First-principles data

CoSeS [P213], (001) surface, 5.6 Å film | PBEsol | magnetic moment 0.33 μ_B/atom
CoIr(11-20) slab [P-6m2], slab thickness = 7.9 Å | r²SCAN+rVV10 | magnetic moment 1.35 μ_B/atom
CrSCl [P3m1], two-dimensional structure, 2 layers thick | HLE17 | magnetic moment 1.00 μ_B/atom
quaternary Heusler SnCoRhMn(110) slab, slab thickness = 8.6 Å | PBEsol | magnetic moment 1.20 μ_B/atom
Mo2VCsO8, (10-10) thin film, thickness: approx. 15 Å | HSE06 | magnetic moment 0.17 μ_B/atom
VGeO4(110) slab [I41md], slab thickness = 6.6 Å | WC | magnetic moment 0.17 μ_B/atom
MnO [P-62m] | PBEsol | magnetic moment 1.63 μ_B/atom
La2GdO3, (10-10) thin film, ca. 9 Å thick, in the ordered crystal's own setting | PBEsol | magnetic moment 1.19 μ_B/atom
Ni2Cu3Co3 [P2/m] | r²SCAN | magnetic moment 0.84 μ_B/atom
CrTa2S6 [C2/m] | PBEsol | magnetic moment 0.28 μ_B/atom
Co5WTi3Ta3 [Imm2] | TASK | magnetic moment 0.49 μ_B/atom
Fe3Si [P63/mmc] | PBEsol | magnetic moment 1.14 μ_B/atom; vs lab value: Fe3Si (Fm-3m): saturation moment per atom = 1.2 μB (saturation magnetization)